We ran PBEsol on Pt3Mg2Cu [P-3m1] and found that its energy of formation is -0.38 eV/atom. When Zn2CdBeO4 [R3m] is calculated with PBEsol, the energy of formation is -1.52 eV/atom. We ran LDA on SnZr2N [R-3m] (remark: doubtful: it includes the strain energy of another functional's geometry) and found that its energy of formation is -1.35 eV/atom. When LiIrTe2 [R-3m] is calculated with BEEF-vdW, the energy of formation is -0.39 eV/atom. We ran PBEsol on MgCd4SSe4 [Imm2] and found that its energy of formation is -0.72 eV/atom. When TiNbAl4 [Amm2] is calculated with SevenNet-l3i5 (machine-learned potential), the energy of formation is -0.44 eV/atom. We ran optB86b-vdW on CrVO4-type InPO4 [Cmcm] (remark: doubtful: it relaxed to a cell whose proportions differ from the given one's by over 8%) and found that its energy of formation is -2.12 eV/atom. When Sn3CuAu4 [Pmm2] is calculated with HSE06, the energy of formation is -0.05 eV/atom. We ran TPSS on ordered Mg0.5Hg0.25Zn0.25Te [P3m1] (remark: doubtful: it includes the strain energy of another functional's geometry) and found that its energy of formation is -0.58 eV/atom. When ScBa2AsO6 [Fm-3m] is calculated with PBEsol, the energy of formation is -2.69 eV/atom. When CuAsS [P-3m1] is calculated with r2SCAN+SOC, the energy of formation is -0.17 eV/atom. In the lab, CuAsS (Pnma) shows a formation enthalpy of -64.3 kJ/mol (at 298 K, by electromotive force measurements). When ordered WZrS3.5Se0.5 [P3m1] is calculated with r²SCAN (remark: doubtful: it includes the strain energy of another functional's geometry), the energy of formation is -1.10 eV/atom. We ran PBEsol on TiSrGe [P4/nmm] and found that its energy of formation is -0.48 eV/atom. We ran PBEsol on InHf4MgC2 [P-6m2] and found that its energy of formation is -0.64 eV/atom. We ran PET-OMat-S (machine-learned potential) on FeHf5S6 [P-31m] (remark: not the ground state) and found that its energy of formation is -1.19 eV/atom. When NaAgLiRhH6 [F-43m] is calculated with r2SCAN+D3(BJ)-ATM, the energy of formation is -0.26 eV/atom. We ran PET-OMat-S+D3(BJ) (machine-learned potential) on Sc2InGaN4 [R-3m] and found that its energy of formation is -1.04 eV/atom. When Pt2Nb [Immm] is calculated with TM, the energy of formation is -0.71 eV/atom. We ran TM on InPd2La [R-3m] and found that its energy of formation is -0.73 eV/atom. When WZrS4 [P2/m] is calculated with rVV10, the energy of formation is -1.09 eV/atom. When InLaS3 [Pnma] is calculated with optB88-vdW (remark: doubtful: it includes the strain energy of another functional's geometry), the energy of formation is -1.57 eV/atom. When In2AgCa3 [P4/mmm] is calculated with LDA, the energy of formation is -0.50 eV/atom. We ran LAK on HfSiC2 [R3m] and found that its energy of formation is -0.11 eV/atom. When ZnPdPtSc [I-4m2] is calculated with r²SCAN, the energy of formation is -0.95 eV/atom. When CaNi4GeP2 [P4/mmm] is calculated with MS-B86bl, the energy of formation is -0.57 eV/atom. We ran SCAN+rVV10 on PbHf3C [Cmcm] (remark: doubtful: it includes the strain energy of another functional's geometry) and found that its energy of formation is -0.65 eV/atom. When TaGa2Al [I4/mmm] is calculated with LDA, the energy of formation is -0.24 eV/atom. We ran PBEsol on Pd2CuAl4 [P4/mmm] and found that its energy of formation is -0.59 eV/atom. When MgPb3S2Se2 [R-3m] is calculated with PET-OMAD-S (machine-learned potential), the energy of formation is -0.72 eV/atom. When Sc2O2Se [P-3m1] is calculated with PBEsol (remark: doubtful), the energy of formation is -3.02 eV/atom. When InMn4Nb [F-43m] is calculated with rSCAN (remark: doubtful: it includes the strain energy of another functional's geometry), the energy of formation is 0.06 eV/atom. We ran HSE06 on Ag2Au4YLa5 [I4mm] and found that its energy of formation is -0.64 eV/atom.